[r2SCAN+rVV10] Tl2BaSiS4 (space group P21/c): theoretical band-gap energy = 2.7 eV
[r2SCAN+rVV10] Mg₉Sb₂Te₆ (space group P3̄m1): theoretical band-gap energy = 0.8 eV
[HSE06] KNa₁₁BiNb₃O₁₆ (space group Cm): theoretical band-gap energy = 4.0 eV
[r2SCAN] K₄CuCl₅ (space group P2₁/m): theoretical band-gap energy = 3.1 eV
[r2SCAN] Hf₄TlGaPbN₂ (space group P3m1): theoretical band-gap energy = 0.0 eV
[r2SCAN+rVV10] LiLa6Cu5Bi8 (space group I-4): theoretical band-gap energy = 0.3 eV
[r2SCAN+rVV10] Hg₁₁Cd₁₅Te₂₀Se₆ (space group R3m): theoretical band-gap energy = 0.3 eV
[HSE06] Ca₃Mn₂Si₃O₁₂ (space group C2/c): theoretical band-gap energy = 3.0 eV
[HSE06] KGeTaO₅ (space group P1̄): theoretical band-gap energy = 5.1 eV
[HSE06] Al₃BO₆ (space group Pnma): theoretical band-gap energy = 7.6 eV
[HSE06] ScRu₂Sb (space group Fm3̄m): theoretical band-gap energy = 0.2 eV
[HSE06] Ba₃Zr₂S₇ (space group P2₁/m): theoretical band-gap energy = 1.5 eV; vs measured: Ba3Zr2S7 (P42/mnm): band gap 1.28 eV (single crystal, 295 K, photoluminescence peak)
[HSE06] CsSr₂GdSn₁₂O₁₆ (space group P3): theoretical band-gap energy = 2.5 eV
[r2SCAN] B8 MgTe: theoretical band-gap energy = 1.4 eV; vs measured: MgTe (phase not stated): band gap 3.49 eV
[HSE06] Cs₂SiI₆ (space group Fm3̄m): theoretical band-gap energy = 1.0 eV
[HSE06] KNa₁₃Ra₇Ba₁₄Hg₇As₁₄S₁₄ (space group P3): theoretical band-gap energy = 1.6 eV